Crystal	Space group	observed	Theory	Remark	Result
PbSr5S6	No. 162	-	GAM	-	elastic constant C13 20.71 GPa; elastic constant C33 108.4 GPa; elastic constant C44 25.47 GPa; Poisson's ratio (Hill average) 0.247; longitudinal speed of sound in a polycrystal 4.541 km/s; transverse speed of sound in a polycrystal 2.634 km/s
Co4Ir3	No. 160	-	DFT-PBEsol	-	elastic constant C13 138.6 GPa; elastic constant C33 514.3 GPa; elastic constant C44 133.4 GPa; largest spin moment on one atom 1.774 μB; Poisson's ratio (Hill average) 0.260; longitudinal speed of sound in a polycrystal 5.663 km/s
HgBa2Se2F2	No. 115	-	DFT-r2SCAN	-	elastic constant C13 38.62 GPa; elastic constant C33 56.86 GPa; elastic constant C44 30.67 GPa; Poisson's ratio (Hill average) 0.290; longitudinal speed of sound in a polycrystal 3.564 km/s; transverse speed of sound in a polycrystal 1.938 km/s
AlCo2Fe2	No. 166	-	DFT (LDA)	-	elastic constant C13 103.7 GPa; elastic constant C33 419.7 GPa; elastic constant C44 91.54 GPa; largest spin moment on one atom 2.315 μB; magnetocrystalline anisotropy (positive for an easy axis) 0.095 meV/atom; magnetocrystalline anisotropy per volume (positive for an easy axis) 1.413 MJ/m³
CoTeBr	No. 156	-	r2SCAN+rVV10	-	elastic constant C13 12.22 GPa; elastic constant C33 26.89 GPa; elastic constant C44 5.71 GPa; Poisson's ratio (Hill average) 0.281
Pd3V	No. 194	Pd3V (I4/mmm): longitudinal speed of sound = 5.137 km/s (polycrystal, ultrasonic)	DFT-r2SCAN	-	elastic constant C13 119.3 GPa; elastic constant C33 325.4 GPa; elastic constant C44 44.16 GPa; largest spin moment on one atom 1.414 μB; Poisson's ratio (Hill average) 0.342; longitudinal speed of sound in a polycrystal 4.935 km/s
AgTi	No. 123	-	rev-vdW-DF2	-	elastic constant C13 97.07 GPa; elastic constant C33 178.4 GPa; elastic constant C44 69.55 GPa; Poisson's ratio (Hill average) 0.360; longitudinal speed of sound in a polycrystal 4.662 km/s; transverse speed of sound in a polycrystal 2.182 km/s
Cd6BeTe7	No. 146	-	DFT-r2SCAN	-	elastic constant C13 27.66 GPa; elastic constant C33 73.74 GPa; elastic constant C44 14.38 GPa; Poisson's ratio (Hill average) 0.328; longitudinal speed of sound in a polycrystal 3.383 km/s; transverse speed of sound in a polycrystal 1.710 km/s
PS2	No. 164	-	rev-vdW-DF2	-	elastic constant C13 8.08 GPa; elastic constant C33 44.63 GPa; elastic constant C44 8.47 GPa; Poisson's ratio (Hill average) 0.284
MnVLaP2	No. 119	-	rVV10	doubtful	elastic constant C13 75.40 GPa; elastic constant C33 125.7 GPa; elastic constant C44 40.66 GPa; largest spin moment on one atom 2.082 μB; magnetocrystalline anisotropy (positive for an easy axis) 0.042 meV/atom; magnetocrystalline anisotropy per volume (positive for an easy axis) 0.382 MJ/m³
Mo3S5Se	P3m1	-	GFN1-xTB (tight binding)	doubtful: it relaxed to a cell whose proportions differ from the given one's by over 8%	elastic constant C13 11.51 GPa; elastic constant C33 74.48 GPa; elastic constant C44 9.31 GPa; Poisson's ratio (Hill average) 0.281
AuAlS2	P42/m	-	DFT-r2SCAN	-	elastic constant C13 8.64 GPa; elastic constant C33 73.42 GPa; elastic constant C44 6.96 GPa; Poisson's ratio (Hill average) 0.235; longitudinal speed of sound in a polycrystal 2.239 km/s; transverse speed of sound in a polycrystal 1.318 km/s
Au3Ta	No. 187	-	DFT-PBEsol	-	elastic constant C13 142.1 GPa; elastic constant C33 278.3 GPa; elastic constant C44 39.66 GPa; Poisson's ratio (Hill average) 0.400; longitudinal speed of sound in a polycrystal 3.525 km/s; transverse speed of sound in a polycrystal 1.437 km/s
InAl4P4As	I-4	-	DFT-PBEsol	-	elastic constant C13 61.25 GPa; elastic constant C33 117.2 GPa; elastic constant C44 54.45 GPa; Poisson's ratio (Hill average) 0.278; Vickers hardness (empirical estimate) 6.276 GPa; longitudinal speed of sound in a polycrystal 6.489 km/s
Cd4ZnSeTe4	I-4m2	-	DFT-PBEsol	-	elastic constant C13 38.69 GPa; elastic constant C33 58.00 GPa; elastic constant C44 21.39 GPa; Poisson's ratio (Hill average) 0.344; longitudinal speed of sound in a polycrystal 3.380 km/s; transverse speed of sound in a polycrystal 1.649 km/s
FeNi3	No. 139	FeNi3 (Pm-3m): ordered moment = 2.97 μB (for Fe, neutron diffraction)	DFT-r2SCAN	-	elastic constant C13 167.3 GPa; elastic constant C33 298.7 GPa; elastic constant C44 132.1 GPa; largest spin moment on one atom 3.134 μB; Poisson's ratio (Hill average) 0.297; longitudinal speed of sound in a polycrystal 6.193 km/s